DFT results

formula & symmetry & system & functional & volume [Å³ per atom] & observed \\
\hline
Os & P63/mmc & +0.8% biaxial strain in the (0001) plane & DFT-r2SCAN & 14.2 & unstrained Os (P63/mmc): volume 13.99 Å³/atom (diffraction) \\
Li & Im-3m & started as I-43d & PET-OMAD-S (machine-learned potential) & 20.2 & volume 21.63 Å³/atom (293 K, diffraction) \\
bromargyrite (AgBr) & - & at 8 GPa & PBE+D3(BJ) & 21.1 & AgBr (Fm-3m) at ambient pressure: volume 24.04 Å³/atom (diffraction) \\
rock-salt CsF & Fm-3m & at 2 GPa & DFT-r2SCAN & 25.5 & CsF (Fm-3m) at ambient pressure: volume 27.11 Å³/atom (diffraction) \\